Calculated properties

crystal  symmetry  system  theory  remark  result  experimental value
cubic Cs2NaAlF6  Fm-3m  -  DFT (PBEsol)  -  volume per atom 15.8 Å3/atom  Cs2NaAlF6 (R-3m): volume 16.42 Å³/atom (diffraction)
Rh2 Sc1 Si2  I4/mmm, tetragonal  Pt dopant on a Rh site, 1 out of 10  DFT (PBEsol)  -  electronic density of states near the Fermi level (within about 0.4 eV) 0.437 states/eV per atom  -
Al2 Cu4 Hf1 Sr1  P-6m2, hexagonal  neutral Sr-site vacancy, 32-atom simulation cell, with respect to the elemental phases  r2SCAN+D3(BJ)-ATM  -  E_f 3.07 eV  -
B1 Cu1 Sc1  Cmcm, orthorhombic  neutral Cu-site vacancy, supercell size: 30 atoms  MS-B86bl  -  electronic density of states near the Fermi level (within about 0.4 eV) 0.379 states/eV per atom  -
Hg1 Mg1 Te2  I-42d, tetragonal  Ag dopant on a Mg site, dopant: Ag, 25%  r2SCAN meta-GGA  -  unit cell dimension a 6.438 Å; cell length c 13.22 Å; ⟨d⟩ from the doped site to its 4 NNs 2.763 Å; ΔV_atom/V_atom -1.009 %  -
Ni1 O10 Se2 V2  P-1, triclinic  neutral Ni antisite on the Se site, 30-atom simulation cell, with respect to the elemental phases  HSE06 hybrid DFT  doubtful: it includes the strain energy of another functional's geometry  E_f 2.32 eV  -
Al3 Cu2 Rh1  P-3m1, trigonal  neutral interstitial N, supercell size: 36 atoms  DFT (PBEsol)  -  electronic density of states near the Fermi level (within about 0.4 eV) 0.271 states/eV per atom  -
Ir1 Mg1 Zn2  Fmmm, orthorhombic  -  r2SCAN meta-GGA  -  electronic density of states near the Fermi level (within about 0.4 eV) 0.327 states/eV per atom  -